First-principles data

Task: estimate the CHGNet 0.3.0 (machine-learned potential) result for CoHfP (Pnma).
Answer: cell volume per atom 13.7 Å^3/atom

Task: estimate the PET-OMAD-S (machine-learned potential) result for Ir₃TiO₈ (C2/m) (at p = 5 GPa).
Answer: cell volume per atom 10.4 Å^3/atom

Q: What does LDA give for an atomically thin sheet of NiSbS₃ (remark: doubtful: the gap is so narrow that the bands may be crossed or inverted)?
A: The calculated band gap is 0.07 eV.

Q: What does PET-OMat-S (machine-learned potential) give for Pb5S2Se3 (R-3m)?
A: The frequency of the lowest Γ-point optical mode (negative values denote imaginary frequencies) is 26.99 cm-1.

Task: estimate the GGA-PBEsol result for ZrHfO₄ (P-4m2) ((001) biaxial strain, ε = -1.2%).
Answer: cell parameter a 3.526 angstrom, cell length c 5.182 angstrom, calculated density 8.599 g/cc, mean nearest-neighbour distance 2.055 angstrom, shortest O–X distance (X in the first shell) 2.050 angstrom and maximum distance from O to its first-shell neighbors 2.061 angstrom

Task: estimate the PET-OMAD-S (machine-learned potential) result for L12 SnPt₃ (Pm-3m).
Answer: incompressibility 205 GPa

Task: estimate the rev-vdW-DF2 result for TiW2 (Fmmm).
Answer: cell volume per atom 15.9 Å^3/atom

Q: What does GGA-PBEsol give for spinel V₂MgO₄ (Fd-3m) (remark: not the ground state)?
A: The electronic density of states near the Fermi level (within about 0.4 eV) is 0.620 states/eV per atom, the spin polarization around the Fermi energy is 77.64 %, the Hill-averaged shear modulus GH is 49.86 GPa, the aggregate Young's modulus Y (VRH) is 136.5 GPa, the c11 is 213.2 GPa and the c12 is 154.2 GPa.

Q: What does revPBE give for CuCoTi₂ (P4/mmm) (uniaxial strain ∥ [100]: +1%)?
A: The calculated band gap is 0.00 eV.

Task: estimate the PET-OMAD-S (machine-learned potential) result for VSi₂ (I4/mmm).
Answer: cell volume per atom 12.5 Å^3/atom
As measured, VSi2 (P6422) has a volume of 12.82 Å³/atom (diffraction).

Task: estimate the GGA-PBEsol result for Ir₅Ce (P6/mmm) (at p = 15 GPa).
Answer: cell volume per atom 16.2 Å^3/atom
When Ir5Ce (P6/mmm) at ambient pressure is measured, the volume is 17.43 Å³/atom (diffraction).

Q: What does Stillinger-Weber (force field) give for zinc-blende ZnS (F-43m) (+1.5% shear strain between [001] and [110])?
A: The frequency of the lowest Γ-point optical mode (negative values denote imaginary frequencies) is 472.3 cm-1.

Task: estimate the GGA-PBE result for Mg₃SSe₂ (Imm2).
Answer: cell volume per atom 25.5 Å^3/atom

Q: What does PET-MAD-S 1.6 (machine-learned potential) give for BaLu2Zr (P-6m2)?
A: The cell volume per atom is 30.7 Å^3/atom.

Task: estimate the rev-vdW-DF2 result for GeSb₂SeTe₃ (R3m) ((0001) biaxial strain, ε = +0.8%).
Answer: out-of-plane strain normal to (0001) -0.871 %

Task: estimate the LDA result for CsCl-type CoHf (remark: not the ground state).
Answer: ⟨vF⟩ 4.055 10⁵ m/s